| Compound | Space group | Case | Theory | Remark | Result | observed |
|---|---|---|---|---|---|---|
| ordered Mg2In2.5Ga0.5 | P-1, no. 2 | - | r²SCAN+rVV10 | - | density 5.53 g/cm³; energy above competing phases 36 meV/atom; cohesive energy 2.44 eV/atom; states at Fermi level 0.36 per eV per atom | - |
| Ba2TaNb4O9 | P4/mmm | - | r²SCAN | - | bulk modulus 194 GPa | - |
| molybdenum(III) oxide (Mo2O3) | R-3c, no. 167 | - | r²SCANh | - | calculated least direct gap 0.19 eV; density 7.45 g/cm³ | - |
| (0 1 0)-oriented Ti4C3 surface | Cmmm, no. 65 | - | r²SCAN | - | adsorption energy of whole NH3 in r2SCAN -0.84 eV | - |
| (1 0 1)-oriented DyPd2Ga surface | Pnma, no. 62 | - | r²SCAN | on (101), next to Dy and Pd | energy of H2S's fragments side by side in r2SCAN -2.26 eV | - |
| Mg3Zn11 | P-6m2, no. 187 | - | r²SCAN | - | net moment 0.00 μB per atom | - |
| ScTa4C5 | R-3m, no. 166 | - | r²SCAN | - | net moment 0.00 μB per atom | - |
| AgCuIn2Te2S2 | C2 | - | r²SCAN+rVV10 | - | shear modulus 17 GPa; Young's modulus 48 GPa | - |
| Pb3Mg2O8 | P63mc | - | HSE | - | net moment 0.00 μB per atom | - |
| SrNi2(PO4)2 | P-1 | neutral O vacancy, O-rich | r²SCAN+U | - | defect formation energy 4.66 eV | - |
| RbTlS4 | P4/nbm | (102) surface | r²SCAN+rVV10 | perhaps lowered by a distortion | surface energy 0.34 J/m² | - |
| Sr3PbI8 | P63mc | (0001) surface | r²SCAN | - | surface energy 0.16 J/m² | - |
| Mg2VO3 | P-3m1, no. 164 | - | r²SCAN+U | - | volume 9.5 Å³ per atom | - |
| Li4TiS4 | I-42m, no. 121 | - | r²SCAN+rVV10 | - | volume 20.1 Å³ per atom | - |
| K2Th2Se5 | Cmcm, no. 63 | - | r²SCAN+rVV10 | - | density 5.34 g/cm³; energy above competing phases 50 meV/atom; cohesive energy 4.98 eV/atom | - |
| (1 1 1)-oriented orthorhombic lanthanum rhodate surface | - | - | r²SCAN | may be polar | surface energy 1.71 J/m² | - |
| MgGa2SiN4 | I-42m, no. 121 | - | r²SCAN | - | energy of the cheapest swap of two unlike atoms 0.53 eV | - |
| Tb16IrP15 | Im-3m, no. 229 | - | r²SCAN | - | energy of formation -1.78 eV per atom | - |
| ScZr3N | Pm-3m, no. 221 | dilute Ir solute | r²SCAN | - | heat of solution of Ir -1.28 eV; heat of solution of Ir at saturation 1.05 eV; change of volume by one atom of Ir -11.8 Å³ | - |
| YTaC2 | R-3m, no. 166 | - | r²SCAN+rVV10, harmonic | - | lowest optical phonon at Γ (negative if imaginary) by r2SCAN 132 cm⁻¹; highest phonon at Γ without the LO shift by r2SCAN 691 cm⁻¹; lowest phonon among the waves that double the cell (negative if imaginary) by r2SCAN 54 cm⁻¹; most imaginary phonon (negative, or 0 if there is none) by r2SCAN 0 cm⁻¹; top of the phonon spectrum by r2SCAN 691 cm⁻¹; mean phonon frequency by r2SCAN 350 cm⁻¹ | - |
| Ba24Nb15O60(AsO4) | R3m | no spin | r²SCAN | - | volume 17.3 Å³ per atom | - |
| TmCuS2 | Pnma, no. 62 | - | r²SCAN+rVV10 | - | shear modulus 37 GPa; Young's modulus 96 GPa | - |
| KMg5Sn2 | Immm, no. 71 | - | RPBE | - | adsorption energy of OH by RPBE -1.66 eV; adsorption energy of Cl by RPBE -2.07 eV; adsorption energy of Cl less that of OH by RPBE -0.41 eV | - |
| CuMnVO4 | Cmcm, no. 63 | - | r²SCAN+U+rVV10 | - | largest atomic moment 4.18 μB; magnetisation 0.00 T; lead of parallel spins over the best other order -7 meV per magnetic atom | - |
| (0 1 0)-oriented HgCd2Se2S surface | Imm2, no. 44 | - | r²SCAN+rVV10 | - | semilocal ionisation energy 5.98 eV; semilocal electron affinity 5.43 eV | - |
| ScNb2O6 | P42/mnm | - | r²SCAN | - | volume 11.9 Å³ per atom | - |
| Cu2HgSiS4 | I-42m, no. 121 | - | r²SCAN+rVV10 | - | density 5.30 g/cm³; energy above competing phases -5 meV/atom; cohesive energy 3.76 eV/atom | Cu2HgSiS4 (wurtz-stannite, Pmn21): density 5.218 g/cm³ (300 K, X-ray) |
| BaGe2P2 | P42mc, no. 105 | - | r²SCAN | - | volume 25.1 Å³ per atom | volume 24.66 Å³/atom (diffraction) |
| (1 1 1)-oriented FeBeB surface | Cmcm, no. 63 | - | the study of adsorption in BEEF-vdW (on RPBE's structures) | - | spread of the adsorption energy of H over BEEF-vdW's ensemble 0.08 eV; spread of the adsorption energy of CO over BEEF-vdW's ensemble 0.15 eV; spread of the adsorption energy of H less that of CO over BEEF-vdW's ensemble 0.12 eV | - |
| Cu3TaSe3S | R3m | (02-21) surface | r²SCAN | may be polar | surface energy 0.70 J/m² | - |
| (2 1 1)-oriented Nb6ReAu surface | Pm-3, no. 200 | - | r²SCAN | - | work function 3.93 eV | - |
| IrGa2 | Fm-3m, no. 225 | point defect Va_{Ga}^{×} | r²SCAN | - | change of the net moment by a vacancy 0.00 μB | - |